First-principles data

compound & symmetry & theory & remark & result & experiment \\
\hline
NiPd2Zn & P4/mmm & r²SCAN & - & density 10.46 g cm⁻³; cohesive energy 3.87 eV per atom; density of states at the Fermi energy 0.411 per eV per atom & - \\
mercury(II) bromide iodide & P2_12_12_1, orthorhombic & r²SCAN & - & magnetic moment 0.00 μ_B/atom & - \\
ordered Ga2Se0.5S2.5 & P1, triclinic & r2SCAN+rVV10 & - & average volume per atom 22.0 Å3/atom & - \\
ThCu4O8 & I4/mmm, tetragonal & r²SCAN & - & formation enthalpy -1.24 eV per atom & - \\
La2GeTe & R-3m, rhombohedral & r2SCAN+rVV10 & - & magnetic moment 0.00 μ_B/atom & - \\
TaSCl3 & P2/c, monoclinic & r2SCAN+rVV10 & - & average volume per atom 24.2 Å3/atom & - \\
Ni9Mg2Y & R-3m, rhombohedral & r²SCAN & - & magnetic moment 0.27 μ_B/atom & - \\
CuCsC2 & P4_2/mmc, tetragonal & r²SCAN & - & formation enthalpy 0.22 eV per atom & - \\
In3HgNa2 & P3m1, trigonal & r²SCAN & - & magnetic moment 0.00 μ_B/atom & - \\
Pd6GeSbP & P-6, hexagonal & r²SCAN & - & density 10.24 g cm⁻³; signed distance to the hull of all other phases (positive above) 34 meV/atom; cohesive energy 4.28 eV per atom; density of states at the Fermi energy 0.47 per eV per atom & - \\
VBrF & R-3m, rhombohedral & r2SCAN+rVV10 & - & formation enthalpy -2.01 eV per atom & - \\
GdGa2 & P6/mmm & r²SCAN & - & formation enthalpy -0.74 eV per atom & formation enthalpy = -218.4 kJ/mol (high-temperature direct synthesis calorimetry) \\
NbCoBa2O6 & C2/c, monoclinic & r2SCAN+U & - & formation enthalpy -2.77 eV per atom & - \\
Ag2K2F5 & Pmn2_1, orthorhombic & r²SCAN & the magnetic order is undecided & magnetic moment 0.03 μ_B/atom & - \\
GeIBr2 & C2/m & HSE & - & computed direct gap E_g^dir 3.05 eV & - \\
LaLiS2 & R-3m, rhombohedral & DD-r2SCANH with spin-orbit coupling & - & E_g^dir − E_g (DD-r2SCANH) 0.66 eV & - \\